formula  symmetry  system  functional  remark  result  measured
PdNiB  Pmn21  (100) surface, 4.6 Å film  PBE  -  electronic DOS in a window of about ±0.2 eV centered on the Fermi energy 0.585 states/eV per atom  -
hexagonal Mo1 N2 Ti1  P-6m2, No. 187  point defect Sn(Mo), doped with 25% tin  r2SCAN  -  electronic DOS in a window of about ±0.4 eV centered on the Fermi energy 0.448 states/eV per atom  -
W2MoSiGe5  C2  (001) surface, 13.5 Å film  PBE0  -  work function φ 4.10 eV  -
rhombohedral ordered In0.5Ga0.5N  R3m, No. 160  neutral point defect V(Ga), supercell size: 28 atoms  PBEsol  -  total magnetization of the cell 2.923 μB; maximum local spin moment 0.436 μB  -
monoclinic ordered CaAs2.5P0.5  Cm, No. 8  -  PET-OMAD-S (machine-learned potential)  -  cell volume per atom 21.8 Å^3/atom  -
β-Si3N4  P63/m, No. 176  neutral point defect V(N) (site 2 of 2), supercell size: 28 atoms  PBE  doubtful  total magnetization of the cell 0.500 μB; maximum local spin moment 0.035 μB  -
trigonal ordered Si0.0625Ge0.9375  P3m1, No. 156  neutral point defect V(Ge) (site 12 of 15), Ge-rich case, periodic cell with 48 atoms  LAK  doubtful: it includes the strain energy of another functional's geometry  defect formation energy 2.73 eV  -
2H-SnS2  P-3m1, No. 164  -  LDA  -  cell volume per atom 21.7 Å^3/atom  -
trigonal Mo1 Nb1 S2 Se2  P3m1, No. 156  neutral point defect V(S) (next to 3 Mo), 24-atom host supercell, chemical potentials taken from the elemental phases  r2SCAN+D3(BJ)  -  defect formation energy 3.66 eV  -
tetragonal Au1 Sn2(001)  I4/mmm, No. 139  6.5 Å slab  WC  doubtful: it includes the strain energy of another functional's geometry  surface energy σ 0.36 J m⁻²  -
inverse spinel Fe3O4  -  point defect Cr(Fe) (6-fold site), substituted fraction x = 1/12  PBEsol  -  unit cell dimension a 8.262 angstrom; average distance from the dopant site to its 6 nearest neighbors 1.965 angstrom; volume change per atom -0.187 %  -
Cu3Ni  Pm-3m  -  PBE  doubtful  Fermi velocity averaged over the Fermi surface 4.592 10⁵ m/s  -
hexagonal Ba1 Cu1(10-10)  P63/mmc, No. 194  3.9 Å slab  LDA  -  work function φ 1.67 eV  Ba1 Cu1 (P63/mmc): work function 2.5 eV
orthorhombic ordered Nb0.5Ta0.5Al3  Cmmm, No. 65  -  r2SCAN  -  electronic DOS in a window of about ±0.4 eV centered on the Fermi energy 0.156 states/eV per atom  -
α-cristobalite-like CO2(100)  P41212, No. 92  8.2 Å slab  PBE  -  E_vac − E_VBM 9.37 eV  -
monoclinic Hf1 Se4 Ta1  C2/m, No. 12  -  PBE+D3(BJ)  -  cell volume per atom 22.4 Å^3/atom  -